DFT results

Compound  Space group  System  Theory  Remark  Result  measured
Y<sub>2</sub>TaPO<sub>8</sub>  Cm, monoclinic  -  PBEsol0  -  calculated energy gap 5.01 eV  -
layered LiMoO<sub>2</sub>  R-3m, rhombohedral  -  DFT-PBEsol  -  density of states at the Fermi level 0.235 states/eV per atom; mean magnitude of the group velocity on the Fermi surface 7.459 10⁵ m/s  -
Ba<sub>3</sub>Mg<sub>2</sub>Hf<sub>3</sub>Sb<sub>10</sub> (barium magnesium hafnium antimonide)  Amm2, orthorhombic  -  PET-MAD-S 1.6 (machine-learned potential)  -  lowest ω<sub>opt</sub>(Γ) (< 0 if imaginary) -53.66 cm⁻¹  -
Ni-Al compound NiAl<sub>2</sub>  Fm-3m, cubic  -  MS2  -  enthalpy of formation -0.40 eV per atom  -
Al<sub>2</sub>Ge<sub>2</sub>Se<sub>2</sub>S<sub>3</sub>  P3m1, trigonal  -  rev-vdW-DF2  -  ρ 4.138 g/cm3; ⟨d<sub>NN</sub>⟩ 2.567 angstrom; lattice parameter a 3.697 angstrom; lattice parameter c 15.37 angstrom  -
Rb<sub>2</sub>CoZnF<sub>6</sub> (rubidium cobalt zinc fluoride)  P4/mmm, tetragonal  -  PBE+U  -  volume 14.7 Å^3/atom  -
lanthanum aluminum germanide (LaAlGe)  I4<sub>1</sub>md, tetragonal  +1.5% axial strain along [110] at fixed cross-section  RPBE+D3  -  near-Fermi-level density of states (DOS, window half-width ≈ 0.2 eV) 0.257 states/eV per atom  -
K2PdC2  P-3m1  -2.25% biaxial strain in the (10-10) plane  WC  doubtful  hole effective mass m<sub>h</sub>* harmonically averaged over directions 0.652 m_0  -
Fe-Pt-Ni compound Fe<sub>4</sub>PtNi<sub>5</sub>  P2/m, monoclinic  -  LAK  -  magnetic moment 1.57 Bohr magnetons per atom  -
Ba<sub>3</sub>PbO (barium lead oxide)  Pm-3m, cubic  cell parameters taken from Sr<sub>3</sub>PbO  DFT (LDA)  -  Poisson's ratio from the Hill-averaged bulk and shear moduli 0.302; longitudinal sound velocity v<sub>l</sub> (polycrystalline) 4.092 km/s; v<sub>t</sub> (polycrystal) 2.180 km/s; Debye temperature from elastic wave velocities 244.9 K  -
Re<sub>2</sub>SeTe<sub>3</sub>  P3m1, trigonal  at a pressure of 6 GPa  rVV10  -  near-Fermi-level density of states (DOS, window half-width ≈ 0.2 eV) 0.689 states/eV per atom  -
LiHgP (lithium mercury phosphide)  F-43m, cubic  -  PBE+D3(BJ)  -  lowest ω<sub>opt</sub>(Γ) (< 0 if imaginary) 167.8 cm⁻¹  -
HfZrW2Re2  Imm2  -  SevenNet-0 (machine-learned potential)  -  enthalpy of formation -0.32 eV per atom  -
TaNbS<sub>3</sub>Se  P3m1, trigonal  +1.6% isotropic strain within the (0001) plane  PBE+D3(BJ)  -  lattice strain Δd/d<sub>0</sub> of the (0001) planes -0.740 %  -
β-InSe  P63/mmc  -4.5% biaxial strain in the (0001) plane, other dimensions held  r2SCAN+D3(BJ)-ATM  -  conduction-band effective mass 0.14 m_0  unstrained InSe (phase not stated): electron mass = 0.143 m_e
SiGe  P3m1, trigonal  -0.8% isotropic strain within the (0001) plane  Tersoff (force field)  without LO-TO splitting  highest phonon wavenumber at q = 0 (without LO–TO splitting) 517 cm⁻¹  Si0.5Ge0.5 (diamond-type random alloy, Fd-3m): highest zone-centre phonon = 490 cm⁻¹ (film, 300 K, Raman scattering)